Computed values

Compound  Space group  Case  Method  Remark  Result  measured
monoclinic Li3InCo2O6  C2/m  -  DFT (PBEsol)  -  average electron effective mass 1.75 m0  -
monoclinic Li2GaAlO4  C2/m  (010)-oriented surface, d_slab = 5.7 Å  revPBE+D3(BJ)  -  VBM depth below vacuum 6.0 eV  -
monoclinic Zr6CN5  P2/m  -  DFT (PBEsol)  -  cell parameter a 4.565 angstrom; length of lattice vector b 4.580 angstrom; unit cell dimension c 7.237 angstrom  -
monoclinic Co3Se4  C2/m  -  DFT-LDA  -  V/N 15 Å³ per atom  volume 16.29 Å³/atom (diffraction)
ZnS  Cm  neutral S vacancy (site 5 of 5), 30-atom cell, Zn-rich  PET-OMAD-S (machine-learned potential)  -  defect formation energy 2.0 eV  -
tetragonal SnSi2  I4/mmm  neutral silicon vacancy, 27-atom cell, Sn-rich growth conditions  DFT-LDA  doubtful: it includes the strain energy of another functional's geometry  defect formation energy 0.7 eV  -
theta-Al2O3  C2/m  (001) surface, 22.0 Å film  BLYP  doubtful: it includes the strain energy of another functional's geometry  surface energy σ 1.5 J m⁻²  Al2O3 (phase not stated): mean surface energy 0.905 J/m² (polycrystal)
rhombohedral ZnHgSSe  R3m  (11-20)-oriented surface, d_slab = 4.1 Å  DFT (PBEsol)  -  EA 4.0 eV  -
rhombohedral ZrHfCN  R3m  -  DFT (PBE)  -  density of electronic states g(E) within roughly 0.4 eV on either side of the Fermi level 0.240 states/eV per atom  -
δ1-MoN  -  -  DFT (PBEsol)  -  V/N 10 Å³ per atom  MoN (P63mc): volume 10.01 Å³/atom (diffraction)
monoclinic InSe  -  sheet, 2-layer stack  HSE06@PBE  -  theoretical lowest direct bandgap 2.265 eV  bulk InSe (layered): smallest direct gap 1.42 eV (optical)
triclinic In5GaAs2P4  P1  -  r2SCAN meta-GGA  -  average electron effective mass 0.07 m0  -
MgO  -  (001)-oriented surface, d_slab = 10.4 Å  HSE06@PBE  -  EA 1.2 eV  MgO (Fm-3m): electron affinity 1 eV
trigonal ordered InSe0.5S0.5  P-3m1  -  PBE+D3(BJ)  -  cell parameter a 3.953 angstrom; unit cell dimension c 16.41 angstrom; crystal density 5.095 g cm⁻³; mean nearest-neighbour distance 2.595 angstrom; avg. interlayer spacing 8.207 angstrom  -
monoclinic PbCd2SeTe2  Cm  neutral cadmium vacancy (site 4 of 4), 36 atoms per supercell, pure elements as reference  r2SCAN meta-GGA  -  defect formation energy 2.4 eV  -
tetragonal SrCa3Hg2Sn2  P-4m2  neutral calcium-on-mercury antisite defect, 32 atoms per supercell, pure elements as reference  r2SCAN+D3(BJ)-ATM+SOC  doubtful: it includes the strain energy of another functional's geometry  defect formation energy 0.7 eV  -
Ti2NbCAs2  P3m1  Zr substituting for Ti (6-fold site), 1 in 8  DFT (PBEsol)  -  cell parameter a 3.335 angstrom; unit cell dimension c 9.244 angstrom; mean distance between the dopant and its 6 nearest neighbours 2.650 angstrom; per-atom volume change ΔV/V0 1.534 %  -
tetragonal ordered Zr0.75Ti0.25O2  I-42m  -  GW (G0W0 from PBE)  -  theoretical bandgap 5.1 eV  -
lautite (CuAsS)  Pnma  -  DFT (PBEsol)  -  density of electronic states g(E) within roughly 0.4 eV on either side of the Fermi level 0.087 states/eV per atom  -
rhombohedral InSbSTe2  R3m  -  PET-OMat-S+D3(BJ) (machine-learned potential)  -  V/N 28 Å³ per atom  -
Cr2GaC MAX phase  -  -  r2SCAN meta-GGA  -  cell parameter a 2.854 angstrom; unit cell dimension c 12.40 angstrom  a = 2.88, c = 12.61 Å (MAX phase)
tetragonal TaSTe  I-4m2  neutral sulfur vacancy, supercell size: 24 atoms  RPBE  doubtful  density of electronic states g(E) within roughly 0.4 eV on either side of the Fermi level 0.645 states/eV per atom  -
δ′-Ti2N  -  -  PET-OMAD-S (machine-learned potential)  -  V/N 12 Å³ per atom  volume 12.58 Å³/atom (diffraction)
AlAs  -  (10-10) film, ca. 14 Å thick, outermost arsenic exchanged for phosphorus  DFT-LDA  -  VBM depth below vacuum 5.6 eV  -